With DD-r²SCANH, we obtain for BeSe2 (Pa-3, cubic) a theoretical bandgap energy of 1.51 eV. Calculations on Ba2As(100) surface (I4/mmm, tetragonal) (film thickness 4.9 Å) with HSEsol yield a theoretical bandgap energy of 0.00 eV. With DFT-PBEsol, we obtain for the (0001) surface of Pd3Se2 (R32) (5.2 Å film) a theoretical bandgap energy of 0.00 eV. With DFT-r2SCAN, we obtain for Sc6PtCu5(010) surface (Cmmm, orthorhombic) (film thickness 6.8 Å) a theoretical bandgap energy of 0.00 eV. Calculations on Al6AsSb5(100) surface (C2, monoclinic) (film thickness 19.3 Å) with DFT (LDA) yield a theoretical bandgap energy of 0.63 eV. With DFT-HSE06, we obtain for CoAuIn3(11-20) surface (P3m1, trigonal) (film thickness 9.0 Å) a theoretical bandgap energy of 0.00 eV. With HISS, we obtain for Au3Ag8(100) surface (C2/m, monoclinic) (film thickness 4.4 Å) a theoretical bandgap energy of 0.00 eV. Calculations on Pt3Cu(10-10) surface (R-3m, rhombohedral) (film thickness 5.5 Å) with N12 yield a theoretical bandgap energy of 0.00 eV. With WC, we obtain for Zr3FeCo2Ga3 (P-62m, hexagonal) a theoretical bandgap energy of 0.00 eV. Calculations on Co2PtNi (I4/mmm, tetragonal) with HSE12s yield a theoretical bandgap energy of 0.00 eV. With HSE06+D3, we obtain for a two-dimensional crystal of Ca2SCl2 (R-3m, rhombohedral) (thickness of 3 layers) a theoretical bandgap energy of 4.92 eV. With DFT-HSE06, we obtain for RuInO4(010) surface (P2/c, monoclinic) (film thickness 11.4 Å) (remark: not the ground state) a theoretical bandgap energy of 1.77 eV. Calculations on Rb2NiBr5 (I4mm, tetragonal) with DFT-HSE06 yield a theoretical bandgap energy of 1.05 eV. Calculations on CaLa2HfO6(010) surface (P2_1/c, monoclinic) (film thickness 11.9 Å) with DFT-HSE06 yield a theoretical bandgap energy of 4.52 eV. With HISS, we obtain for LaCu2GaSn(100) surface (P4/nmm, tetragonal) (film thickness 6.6 Å) a theoretical bandgap energy of 0.00 eV. Calculations on TiTaWRu(110) surface (P4mm, tetragonal) (film thickness 8.9 Å) with r²SCAN+rVV10 yield a theoretical bandgap energy of 0.00 eV. With DFT-HSE06, we obtain for In2GaP2As (Cm, monoclinic) a theoretical bandgap energy of 1.18 eV. With DFT (LDA), we obtain for the (110) surface of Ru2IrSi3 (P4/mmm) (10.4 Å film) a theoretical bandgap energy of 0.00 eV. Calculations on a (100)-oriented slab of chromium monoboride (~9 Å thick, outermost Cr replaced by Ta) with DFT-HSE06 yield a theoretical bandgap energy of 0.00 eV. Calculations on In2AlAs2Sb(100) surface (I-4m2, tetragonal) (film thickness 4.3 Å) with DFT-HSE06 yield a theoretical bandgap energy of 1.66 eV. Calculations on Sc5Se4S(100) surface (I4/m, tetragonal) (film thickness 8.5 Å) with DFT-HSE06 yield a theoretical bandgap energy of 0.00 eV. Calculations on a two-dimensional crystal of CrMn3Te8 (R-3m, rhombohedral) (thickness of 2 layers) with DFT-HSE06 yield a theoretical bandgap energy of 0.00 eV. Calculations on a (11-20)-oriented slab of FrCrSe2 (~8 Å thick, indexed on the ordered crystal's axes) with HISS yield a theoretical bandgap energy of 1.45 eV. As measured, MoSSe (P3m1) has a band gap of 1.96 eV (film, 1 layer, 13 K, scanning tunnelling spectroscopy). With HSEsol, we obtain for MoSSe (Pmma) a theoretical bandgap energy of 1.39 eV. With DFT-HSE06, we obtain for YScN2(110) surface (I4_1/amd, tetragonal) (film thickness 16.6 Å) a theoretical bandgap energy of 1.35 eV. With evGW0@PBEsol, we obtain for Sc3Ag3Te2Se4 (C2/m) a theoretical bandgap energy of 1.58 eV. With r²SCAN+SOC, we obtain for Zr2BN (Cmcm) a theoretical bandgap energy of 0.00 eV. In the lab, Zr5Pt3 (P63/mcm) shows a band gap of 0 eV (a metal, no gap). With DFT-HSE06, we obtain for Zr5Pt3 (P-4m2, tetragonal) a theoretical bandgap energy of 0.00 eV. Calculations on CaNi2In2(010) surface (C2/m, monoclinic) (film thickness 9.9 Å) with DFT-HSE06 yield a theoretical bandgap energy of 0.00 eV. Calculations on MgPbSnS3(11-20) surface (P3m1, trigonal) (film thickness 9.9 Å) with SCAN+rVV10 yield a theoretical bandgap energy of 0.86 eV. Experiment gives Ga2Te5 (I4/m) a smallest direct gap of 1.36 eV (film, optical absorption corrected for scattering). Calculations on digallium pentatelluride (Cmc2_1, orthorhombic) with rVV10 yield a theoretical bandgap energy of 0.68 eV. With HISS, we obtain for YCuIn (P-62m, hexagonal) a theoretical bandgap energy of 0.00 eV.